{"compound": "NiPt7Sn8", "space_group": "P-3m1", "method": "PET-OMat-S (machine-learned potential)", "Hill-averaged shear modulus G_H [GPa]": 39.31, "VRH-averaged elastic modulus E [GPa]": 106.2, "frequency of the highest optical mode at Γ in the computed cell [cm-1]": 203.4, "excess enthalpy over a mechanical mixture of P63/mmc PtSn and P63/mmc NiSn [meV/atom]": 0.407, "VRH Poisson's ratio": 0.351, "v_L (polycrystal) [km s⁻¹]": 3.768}
{"compound": "In5P2As3", "space_group": "C2", "system": "(100) surface, 9.5 Å film", "method": "HISS", "theoretical electronic band gap [eV]": 1.53, "experiment": "In5P2As3 (alloy, F-43m): band gap 0.79 eV (film, 77 K, photoluminescence)"}
{"compound": "monoclinic Y5S6", "space_group": "C2/m", "system": "(010) surface plane, film thickness 17.3 Å", "method": "GGA-PBEsol", "E_surf [J/m^2]": 1.51}
{"compound": "rhombohedral La3Y3ScSe8", "space_group": "R-3m", "system": "neutral antisite Y on the La sublattice (Y_La), 30-atom simulation cell", "method": "r²SCAN", "mean outward displacement of first-shell atoms from the defect site [angstrom]": -0.095, "largest displacement of a host atom [angstrom]": 0.099}
{"compound": "ScPt2Zn2Ga2", "space_group": "R-3m", "system": "(0001) surface, 13.8 Å film", "method": "GGA-PBEsol", "E_surf [J/m^2]": 1.33}
{"compound": "orthorhombic Mg2Rh", "space_group": "Cmcm", "system": "neutral N at an interstitial site (N_i), 36-atom simulation cell", "method": "HSE12", "density of states within about 0.4 eV of the Fermi energy [states/eV per atom]": 0.208}
{"compound": "rhombohedral ScMoO2", "space_group": "R-3m", "system": "(11-20) surface plane, film thickness 10.6 Å", "method": "GGA-PBEsol", "electron work function [eV]": 2.33}
{"compound": "rhombohedral Mg4Rh2PtAu", "space_group": "R-3m", "method": "r²SCAN", "volume [Å³ per atom]": 15.3}
{"compound": "monoclinic AgCdAlTe3", "space_group": "Cm", "system": "(010) surface plane, film thickness 11.1 Å", "method": "vdW-DF2", "remark": "doubtful: it includes the strain energy of another functional's geometry", "E_surf [J/m^2]": 0.25}
{"compound": "Li5CuSb2S8", "space_group": "P1", "method": "PET-OMAD-S (machine-learned potential)", "S-wave velocity of the polycrystalline material [km s⁻¹]": 2.154, "Debye temperature (elastic) [K]": 260.6}
{"compound": "trigonal Pt2ZnGe2", "space_group": "P-3m1", "system": "(10-10) surface plane, film thickness 11.2 Å", "method": "r2SCAN+SOC", "E_surf [J/m^2]": 1.14}
{"compound": "rhombohedral BaCu2In", "space_group": "R-3m", "system": "(11-20) surface plane, film thickness 4.5 Å", "method": "HISS+SOC", "remark": "doubtful: it includes the strain energy of another functional's geometry", "E_surf [J/m^2]": 0.74}
{"compound": "tetragonal Au4Cu4In", "space_group": "I4/m", "system": "(100) surface plane, film thickness 16.1 Å", "method": "HISS", "remark": "doubtful: it includes the strain energy of another functional's geometry", "E_surf [J/m^2]": 0.93}
{"compound": "monoclinic CoAg3Cu2", "space_group": "C2/m", "system": "(110) surface plane, film thickness 10.3 Å", "method": "r2SCAN+rVV10", "density of states within about 0.2 eV of the Fermi energy [states/eV per atom]": 0.347, "spin polarization around the Fermi energy [%]": -21.35, "maximum spin magnetic moment on a single atom [μB]": 2.008}
{"compound": "tetragonal KNaHgTe2", "space_group": "I-4m2", "method": "r²SCAN", "cell length a [angstrom]": 4.692, "cell parameter along the c axis [angstrom]": 15.29}
{"compound": "TaIr", "space_group": "P4/mmm", "method": "optB86b-vdW", "remark": "doubtful: it includes the strain energy of another functional's geometry", "enthalpy of formation [eV per atom]": -0.60}